Simulation summary

| formula | symmetry | case | functional | remark | result | expt. |
|---|---|---|---|---|---|---|
| Ca8Ni3Pt | Pm | -2.4% strain along the [001] axis, no transverse cell relaxation | HSE06 | - | electronic density of states near the Fermi level (within about 0.4 eV) 0.466 states/eV per atom | - |
| CoRuAl | P3m1 | cell parameters taken from CoAgAl | PBEsol | - | bulk elastic modulus 112 GPa | - |
| C7H5Cl2NO2 | P-1 | - | r2SCAN+D3(BJ) | doubtful | hole eff. mass (directional harmonic avg.) 4.131 m0 | - |
| Fe3Al | Fm-3m | -3.6% uniaxial strain along [111] | HSE06 | - | calculated Eg 0.0 eV | unstrained Fe3Al (Fm-3m): band gap = 0 eV (metallic, no gap) |
| Y2BiN2 | I4/mmm | - | revTPSS | doubtful: it includes the strain energy of another functional's geometry | formation energy per atom -0.8 eV per atom | - |
| IrAgCu2Al4 | P3m1 | - | PBEsol | - | formation energy per atom -0.4 eV per atom | - |
| Au5CoCu4Bi2 | Cm | cell parameters taken from Ni5CoCu4Bi2 | LDA | - | electronic density of states near the Fermi level (within about 0.4 eV) 0.510 states/eV per atom; spin polarization near the Fermi level -29.04 %; maximum atom-resolved spin moment 0.676 Bohr magnetons | - |
| Nb2MoReTe8 | P3m1 | - | r²SCAN | - | electronic density of states near the Fermi level (within about 0.4 eV) 0.402 states/eV per atom; spin polarization near the Fermi level -4.65 %; maximum atom-resolved spin moment 0.623 Bohr magnetons | - |
| Hg2Ga3AlIn2 | Immm | - | r²SCAN | doubtful: the k-mesh, or the interpolation on it, may be too coarse | lattice parameter a 4.153 Å; length of lattice vector b 4.476 Å; c 19.05 Å | - |
| BaSn2O3 | C2/c | P = 2 GPa | HSE06 | - | calculated minimum direct band gap 2.232 eV; median optical transition energy 5.524 eV | - |
| In2Ga5As6Sb | R3m | - | PET-OMat-S (machine-learned potential) | - | shear modulus (VRH average) 30.30 GPa; Hill Young's modulus EH 76.22 GPa; single-crystal elastic constant C11 96.67 GPa; single-crystal elastic constant C12 31.59 GPa; single-crystal elastic constant C13 26.79 GPa; single-crystal elastic constant C33 108.5 GPa | - |
| WAg5Zn4 | P4/mmm | - | HSE06 | - | volume 16 A^3/atom | - |
| HfRuRhIn | P4/nmm | - | r²SCAN | doubtful | electronic density of states near the Fermi level (within about 0.4 eV) 0.211 states/eV per atom | - |
| Cd6TiO8 | Fm-3m | at 2 GPa | HSE06 | - | calculated minimum direct band gap 1.682 eV | - |
| NaCaLuH6 | P-6 | (11-20) plane strained biaxially by +1.6% | HSE06 | - | calculated Eg 4.1 eV | - |
| Nb2Ge | I4/mcm | - | HSEsol | - | electronic density of states near the Fermi level (within about 0.2 eV) 0.465 states/eV per atom | - |
| C4H4I2 | P-1 | - | HSE06+D3 | - | volume 18 A^3/atom | volume = 16.56 Å³/atom (90 K, diffraction) |
| C6H2Ga2Cl2O4 | P-1 | -0.8% axial strain in the [100] direction | HSE06+D3 | - | lattice parameter a 4.718 Å; length of lattice vector b 6.126 Å; c 7.725 Å; crystallographic density Dx 2.737 g/cm3; average nearest-neighbor distance ⟨dNN⟩ 1.437 Å; minimum first-shell coordination distance d_min of Cl 2.122 Å | - |
| In4PAs3 | Amm2 | - | r²SCAN | - | speed of sound (shear waves, polycrystal) 2.381 km s⁻¹; Debye temperature ΘD from the average sound velocity 260.9 K | - |
| Hf2PtS2Se4 | Cm | - | rev-vdW-DF2 | - | volume 23 A^3/atom | - |
| SiP2O7 | P63/m | (0001) plane strained biaxially by +2% | PBEsol | doubtful | hole eff. mass (directional harmonic avg.) 1.812 m0 | - |
| Li6PO5I | F-43m | - | BEEF-vdW | - | volume 12 A^3/atom | - |
| ZrCr6Ge6 | P6/mmm | - | SOGGA | - | formation energy per atom -0.3 eV per atom | - |
| Ir3NiSi2 | Ibam | - | MACE-MPA-0 (machine-learned potential) | - | shear modulus (VRH average) 80.04 GPa; Hill Young's modulus EH 212.1 GPa; highest Gamma-point phonon wavenumber of the calculated cell 376.2 cm^-1; relative energy vs. P-4m2 ordering 13.91 meV per atom; Poisson's ratio νH in the Hill approximation 0.325; longitudinal sound velocity vl (polycrystalline) 4.840 km s⁻¹ | - |